MACE-MPA-0 (machine-learned potential) predicts that a neutral indium interstitial (Inᵢ) in InAs (32-atom cell, In-rich growth conditions) has an E_f of 2.42 eV. r2SCAN gives a (110) slab of PtSn4-type IrSn₄ (11.3 Å thick) a theoretical electronic band gap of 0.00 eV. Measurements on bulk IrSn4 (I41/acd) find a band gap of 0 eV (a metal, no gap). PBE gives NbMn (#166) a volume per atom of 14.9 Å³ per atom. vdW-DF gives a 2D form of YNbSe₄ (#10) (2 monolayers) a work function φ of 5.87 eV. PET-OMat-S (machine-learned potential) gives Ga₂Al₄As₂PSb₃ (#6) a GH of 32.96 GPa, a VRH Young's modulus of 82.62 GPa, a largest normal-mode wavenumber at the simulation cell's Brillouin-zone center of 394.1 cm⁻¹, an energy relative to the composition-weighted average of Ga₂Al₄As₃Sb₃ and Ga₂Al₄P₃Sb₃ in their Pm forms of 1.708 meV per atom, a ν (Hill average) of 0.254 and a theoretical Vickers hardness (Hv, empirical model) of 4.976 GPa. HSE06@PBE gives LiAgF₄ (#14) a theoretical direct gap Eg,dir of 3.752 eV. LDA predicts that a neutral aluminum vacancy defect (Vac_Al) (site 3 of 3) in ScAl₃O₆ (#146) (40-atom supercell) has a total spin moment per cell of 2.998 μB and a maximum site-projected spin moment of 0.276 μB. r2SCAN predicts that a (112̄0) slab of Pb₄SnTe₅ (#166) (9.1 Å thick) has an ionization energy of 4.80 eV. PBEsol predicts that CuAu-type NaBi has a DOS near EF (about ±0.2 eV) of 0.378 states/eV per atom and an average Fermi velocity of 10.21 10⁵ m/s. PBEsol gives Sc₂InGaO₆ (#146) (remark: doubtful) a mh* (harmonic average over directions) of 1.469 mₑ. PBE gives Zr₁₀SiAsSb₆ (#162) a theoretical electronic band gap of 0.00 eV. revPBE predicts that the (110) surface of zinc-blende GaAs (F-43m) (10.0 Å film) (remark: doubtful: it includes the strain energy of another functional's geometry) has a γ_surf of 0.47 J/m2. Experiment gives the (110) surface of GaAs (F-43m) a surface energy of 0.76 J/m² (single crystal, (110) face, double cantilever beam).